Computed values

compound; space group; theory; remark; enthalpy of formation [eV/atom]; lab value
defect chalcopyrite mercury indium selenide; -; DFT-PBE; -; -0.46; -
GaAl4Sb5; R3m; PET-OMat-S (machine-learned potential); -; -0.15; -
CsCl-type rhodium aluminide; -; DFT-r2SCAN; -; -1.18; formation enthalpy = -212.7 kJ/mol (powder, direct synthesis calorimetry)
Pb₄SSe₂Te; Pm, No. 6; LAK; doubtful: it includes the strain energy of another functional's geometry; -0.63; -
La₅AlO₉; P3m1, No. 156; MACE-MPA-0+D3(BJ) (machine-learned potential); -; -3.39; -
Ag₂PbO₂ (silver plumbite); C2/c, No. 15; DFT-PBE; -; -0.54; -
18H-carborundum; -; PET-OMat-S+D3(BJ) (machine-learned potential); -; -0.31; SiC (β, cubic, F-43m): formation enthalpy = -65.3 kJ/mol (298 K)
NiAuSn₂; P-3m1, No. 164; DFT-PBEsol; -; -0.18; -